First-principles data

r2SCAN+rVV10 predicts that Al₂O₃ (space group Cc, no. 9) has a volume per atom of 12 Å³ per atom. In experiments on Al2O3 (R-3c), the volume is 8.47 Å³/atom (diffraction). DFT (r2SCAN) gives BaNiF₆ (space group R3̄m, no. 166) a volume per atom of 13 Å³ per atom.